Calculated properties

Compound	Space group	System	measured	Theory	Remark	Result
unsupported ultrathin film of rutile-phase TiO2 (P42/mnm) consisting of 6 cation planes parallel to (101)	-	2×1 surface unit cell, area 50 Å², H2O adsorbed on both sides, 1 on each	-	r2SCAN+rVV10	not checked against measurements	mean cation Bader charge in cation layer 1 (counted from the surface, mean of both faces) 2.30 e; mean cation Bader charge in cation layer 2 (counted from the surface, mean of both faces) 2.35 e; mean cation Bader charge in cation layer 3 (counted from the surface, mean of both faces) 2.36 e
isolated slab with 6 metal-atom layers built from bulk non-polar Pbcn HfO2 in the (100) orientation	-	Miller indices referred to a 4.9 × 5.7 × 5.2 Å cell, NH substituted for O, 1 per 30 Å² surface cell on each side	-	HSE06 on r2SCAN+rVV10 geometries	not checked against measurements; sensitive to the arrangement of H	magnitude of the difference between its faces' vacuum levels 0.00 eV; change in ionisation energy from the bare film (from the bulk band edge, mean of both faces) -1.20 eV
amorphous multicomponent oxide with In, Ga and Zn cations in a mole ratio of 1:2:1	-	O atom (neighbours Ga at 1.86 Å (which has 3 O), Ga at 1.97 Å (5 O), In at 2.13 Å (5 O); 2.78 Å from the defect) at an O vacancy (charge +1; the missing O was bonded to 2 Ga and 1 Zn; nearest metals Zn at 1.8 Å, Ga at 1.8 Å, Ga at 2.9 Å, Ga at 3.2 Å and Ga at 3.2 Å)	-	HSE06 on r2SCAN geometries	not checked against measurements; a learned potential made the glass; this form is never the stable one in HSE06	isotropic ¹⁷O hyperfine coupling -34.8 MHz; principal ¹⁷O hyperfine value (smallest in size) -26.3 MHz; principal ¹⁷O hyperfine value (middle in size) -26.7 MHz; principal ¹⁷O hyperfine value (largest in size) -51.4 MHz
AlNi	Pm-3m	(401) slab, unreconstructed, vicinal to Al-terminated (100), most stable step-edge termination (PBEsol, mid-range chemical potentials), lowest-coordinated atom 8-fold Al, deficit of 0.5 Al atoms per period relative to bulk plus terraces	AlNi (Pm-3m): work function = 4.8 eV (single crystal, (110) face)	LDA on rescaled PBEsol geometries	not checked against measurements	work function 4.32 eV
gas-phase reaction TaBr → Ta + Br	-	-	-	r2SCAN-D4//PBE0-D3(BJ)	spin-orbit coupling is treated only roughly; a ground state's spin is unsure	bond dissociation enthalpy at 298 K 371.6 kJ/mol
surface step Al(acac)I2(ads) → Al(acac)I(ads) + I(ads) on RhAl(110) (Al/Rh termination)	-	acac: acetylacetonate	-	harmonic transition-state theory on RPBE//rev-vdW-DF2	a pose with a barely broken bond is lower; the barrier may be too low, as DFT didn't follow the whole path	log10 of the backward rate constant in s⁻¹ (300 °C, per site at unit coverages) 12.1
gas-phase reaction Al(dmap)(CH3)2 → Al(CH3N(CH3)CH2CH(CH2)O)(CH3) + CH4	-	dmap: 1-dimethylamino-2-propoxide	-	PBE0-D3(BJ)	not checked against measurements	reaction enthalpy at 298 K 115.1 kJ/mol; reaction entropy at 298 K and 1 bar 125 J/(mol K)
gas-phase reaction TeMe(OSiMe3) → TeMe + OSiMe3	-	-	-	PBE0-D3(BJ)	not checked against measurements; spin-orbit coupling is treated only roughly	bond dissociation enthalpy at 298 K 260.3 kJ/mol; reaction entropy at 298 K and 1 bar 166 J/(mol K)
clean copper (111) surface	-	ordered monolayer of the sulfonic acid C18H38O3S (R-SO3H → RSO3* + ½ H2, R = octadecyl), grafting density 4.55 molecules/nm², 1 per simulation cell	-	rev-vdW-DF2	this kind of calculation missed its lab check	monolayer thickness (from the uncoated surface's top atom to the molecules', not counting H) 20.9 Å
gas-phase dissociative electron attachment e⁻ + GeCl4(NHMe2) → GeCl3(NHMe2)⁻ (as loosely held pieces) + Cl	-	-	-	r2SCAN-D4//ωB97X-D3(BJ)	not checked against measurements	thermochemical threshold energy at 0 K -0.01 eV
reaction SiF* → F* + Si* on Si/Ti-terminated C54-TiSi2(131) (axes a < b < c)	-	-	-	r2SCAN+rVV10//rev-vdW-DF2	the same calculation in rev-vdW-DF2 missed its lab check; the saddle is mainly another motion than the bond's breaking	activation barrier from the adsorbed reactant 0.16 eV
hydrogenated amorphous silicon carbide (SiC:H) with 42% H (modelled as Si40C44H60)	-	reaction Si-CH3 + HCl → Si-Cl + CH4 of one molecule with one Si-CH3 bond, at one 1.87 Å bond picked for a low transition state, with the attacked Si bonded to 1 H and 3 C, and the leaving C to 3 H and 1 Si at angles of 107°, 112° and 114° to the bond	-	r2SCAN+rVV10	the glass is a bond-switching model	zero-point correction to the energy of the molecule beside the bond before it reacts (relative to the free gas and the empty glass) 0.05 eV; zero-point correction to the transition-state energy (relative to the free gas and the empty glass) 0.08 eV; zero-point correction to the reaction energy (from the free gas and the empty glass, with the by-product removed to the gas) 0.08 eV
(2×2) phase of fcc-site O on Ir(111) at 1/4 ML coverage	-	Ta atom (in C10H28N5Ta; bonded to 5 N, and to O of the surface) of reacted Ta(NMe2)5 (split into C10H28N5Ta (on Ir and O) and 2 × H (on Ir)), adsorbate coverage of 0.98 per nm²	-	r2SCAN ΔSCF on r2SCAN+rVV10 geometries	its lab check passed, but had no case like this; its calibration, in a metal, may not carry over; other products may be lower; less sure for a transition metal in a compound	core-level Ta 4f7/2 binding energy (from the Fermi level, calibrated to one measured line) 24.37 eV
ScAl3	Pm-3m	Rh substituting for Sc, chemical-potential range limited by precipitation of the pure elements or by vacancies forming spontaneously, without other compounds as competing phases	-	PBEsol on r2SCAN geometries	not checked against measurements	solution energy (Al-rich, Rh from bulk Rh) -0.88 eV; solution energy (Sc-rich, Rh from bulk Rh) 1.02 eV
PH3 adsorbed on Ni/Si-terminated NiSi(010) (axes b < a < c)	-	-	-	detailed balance with unit sticking on r2SCAN+rVV10//rev-vdW-DF2	the same calculation in rev-vdW-DF2 missed its lab check on binding energies	log10 of the desorption rate constant in s⁻¹ (200 °C) 4.3; log10 of the desorption rate constant in s⁻¹ (300 °C) 6.3; log10 of the desorption rate constant in s⁻¹ (400 °C) 7.6
non-crystalline Al2O3 on (001)-oriented In2O3 in the bixbyite structure	-	O atom (bonded to 4 In at 2.15 to 2.22 Å; 4.2 Å from the defect's centre; 2.7 Å into the bixbyite In2O3 from the interface) at an O vacancy with added 2 F (charge 0; 0.8 Å into the amorphous Al2O3 from the interface) in a stack	-	HSE06	one small model of the interface; includes a wider rearrangement of the stack	intrinsic-atomic-orbital (IAO) charge of O (ground state) -0.81 e